Within r2SCANh, tetragonal strontium dioxide (I4/mmm) (uniaxial [100] strain of +1%) is found to have a calculated electronic band gap of 4.25 eV.

Within DFT (PBEsol), trigonal ordered Sr0.25Ca0.75Cu (P3m1) (uniaxial [1-100] strain of -2%) is found to have a calculated electronic band gap of 0.00 eV.

Within HSE06 hybrid DFT, chalcopyrite silver gallium ditelluride (uniaxial [110] strain of +1%) is found to have a calculated electronic band gap of 1.18 eV. In experiments on unstrained AgGaTe2 (chalcopyrite, I-42d), the band gap is 1.32 eV (298 K, direct).

Within CAM-B3LYP, Al4SiC4 (P63mc) (-3% biaxial strain in the (0001) plane) is found to have a calculated electronic band gap of 5.08 eV. When unstrained Al4SiC4 (hexagonal, P63mc) is measured, the band gap is 2.4 eV (single crystal, UV-Vis-NIR transmittance).